When the Cr-Ni-Ir-Pt compound CrNiIrPt [#47] is calculated with PBEsol, the net moment is 0.40 μB per atom.
When NaLi3Be2S4 (sodium lithium beryllium sulfide) [#8] (4 GPa) is calculated with HSE06 (remark: without LO-TO splitting), the top optical phonon is 643 cm⁻¹.
We ran r2SCAN on Cs2SeS2 [#36] and found that its lattice constant a is 7.793 Å, its lattice constant b is 11.19 Å, its lattice constant c is 8.206 Å, its density is 3.796 g/cm³, its mean distance to the nearest neighbour is 2.757 Å and its mean distance from Se to its 2 nearest neighbours is 2.232 Å.
When Ba2BN2Cl [#166] is calculated with r2SCAN (remark: doubtful), the hole mass (harmonic mean over directions) is 2.635 m_e.
When dihafnium nitride [#136] is calculated with MS0, the volume is 15.1 Å³ per atom.
We ran r2SCAN on Al4NP3 [#115] and found that its calculated smallest direct gap is 1.457 eV.
When B7N6P [R3m] is calculated with AM05, the density of states within about 0.4 eV of the Fermi level is 0.059 states/eV per atom.
When MgSe2 (magnesium selenide) [#12] is calculated with SCAN+rVV10, the energy of formation is -0.86 eV per atom.
We ran PBEsol on ZrNbB4 [Pmma] (2 + 2 superlattice) and found that its electron-phonon coupling constant λ is 0.474 and its electrons' mean free path at 300 K is 9.165 nm.
When the Ti-Cu-Al compound Ti2CuAl3 [#166] ((11-20)-plane biaxial strain: +2.25%) is calculated with r²SCAN+D3(BJ), the density of states within about 0.2 eV of the Fermi level is 0.468 states/eV per atom, the spin polarisation near the Fermi level is -42.43 %, the largest spin moment on one atom is 0.820 μB, the energy relative to the unstrained cell is 13.70 meV/atom and the mean in-plane stress, positive in tension is 6.302 GPa.
In the lab, Na3TeF (Pm-3m) shows a = 4.703 Å (powder, X-ray diffraction). We ran r2SCAN on Na3TeF [Pm-3m] and found that its lattice constant a is 4.668 Å, its density is 3.520 g/cm³, its mean distance to the nearest neighbour is 2.527 Å, its shortest distance from F to its first shell of neighbours is 2.334 Å and its longest distance from F to its first shell of neighbours is 2.334 Å.
When Ba2SrMgZn2Se6 [#12] is calculated with PET-OMat-S (machine-learned potential), the bulk modulus is 31 GPa.
We ran HSE06 on the Sc-Ir-Ag compound Sc4IrAg3 [#123] and found that its density of states within about 0.2 eV of the Fermi level is 0.590 states/eV per atom.
When HfPtSSe3 [P3m1] is calculated with r²SCAN+D3(BJ), the energy of formation is -1.08 eV per atom.
When KClF [I4/mmm] is calculated with r2SCAN, the volume is 21.8 Å³ per atom.
We ran r²SCAN+D4 on Na2LaBiSe2S2 [#10] and found that its mean electronic relative permittivity is 6.341 and its long-wavelength refractive index (mean over directions) is 2.518.